Calculated properties

When InGa3Se3S in P3m1 (+4.5% uniaxial strain along [1-100], other dimensions held) is calculated with PBE0+D3(BJ)-ATM, the computed minimum direct energy gap is 1.644 eV. We ran SevenNet-l3i5 (machine-learned potential) on monoclinic LiScTaS4 in P2/m (remark: without LO-TO splitting) and found that its highest optical phonon frequency at Γ is 344 1/cm. We ran PBE on monoclinic SnGe2O6 in C2 (-1.2% biaxial strain in the (001) plane) and found that its CBM effective mass is 0.41 m_0. We ran optB88-vdW on tetragonal HfZr2TiO8 in I-42m and found that its hole conductivity effective mass (directional harmonic mean) is 1.583 m_0. When trigonal LaAl2Ge2 in P-3m1 is calculated with r2SCAN, the lowest optical-branch frequency at the BZ center (negative for an imaginary mode) is 101.3 1/cm. We ran PBE on cubic red copper oxide in Pn-3m and found that its elastic modulus C11 is 103.5 GPa, its elastic modulus C12 is 101.2 GPa and its elastic modulus C44 is -6.89 GPa. When it is measured, the C11 is 121 GPa (cuprite, simple cubic, quoted earlier experiment), the C12 is 105 GPa (cuprite, simple cubic, quoted earlier experiment) and the C44 is 10.9 GPa (4 K, ultrasonic pulse echo). When cubic lanthanum aluminium oxide is calculated with PBE, the Poisson's ratio (Hill) is 0.226, the aggregate compressional wave velocity VP is 7.545 km/s, the speed of sound (shear waves, polycrystal) is 4.489 km/s and the Debye temperature from elastic constants is 664.0 K. We ran rSCAN on tetragonal vanadium(II) oxide in I4/mmm (remark: doubtful: the cell isn't fully relaxed) and found that its maximum site-projected spin moment is 2.499 μ_B. We ran SevenNet-l3i5 (machine-learned potential) on hexagonal Ag4MgGe in P-6m2 and found that its heat of formation is -0.01 eV per atom. We ran PBE on orthorhombic Pb8S2Se3Te3 in Pmm2 and found that its average volume per atom is 32.0 Å3/atom. When orthorhombic BaFe2P2I2 in Immm (+1% uniaxial strain along [100]) is calculated with PBEsol, the cell parameter a is 5.142 Å, the unit cell dimension b is 7.047 Å, the unit-cell edge length c is 9.977 Å, the density is 5.188 g cm⁻³, the ⟨dNN⟩ is 2.386 Å and the minimum first-shell distance around P is 2.091 Å. When tetragonal Na4Ag4SeSTe2 in I4mm is calculated with r2SCAN, the cell parameter a is 6.145 Å, the unit-cell edge length c is 14.69 Å, the density is 5.326 g cm⁻³, the ⟨dNN⟩ is 2.861 Å, the minimum first-shell distance around Ag is 2.725 Å and the maximum first-shell bond length around silver is 3.161 Å. When rhombohedral Hf3Si3N8 in R-3m is calculated with PBE, the heat of formation is -1.02 eV per atom. We ran PBEsol on orthorhombic Si4CGe3 in Amm2 (-0.8% uniaxial strain along [010]) and found that its cell parameter a is 3.714 Å, its unit cell dimension b is 7.413 Å, its unit-cell edge length c is 10.57 Å, its density is 3.906 g cm⁻³, its ⟨dNN⟩ is 2.161 Å and its minimum first-shell distance around Si is 1.982 Å. When trigonal Au5Ag6In3 in P3m1 (-1.5% biaxial strain in the (0001) plane) is calculated with PBEsol (remark: doubtful), the energy difference ΔE with respect to the unstrained lattice is 3.502 meV per atom. We ran PBEsol on orthorhombic CaPbZr2O6 in Amm2 (at 16 GPa) and found that its CBM effective mass is 0.76 m_0.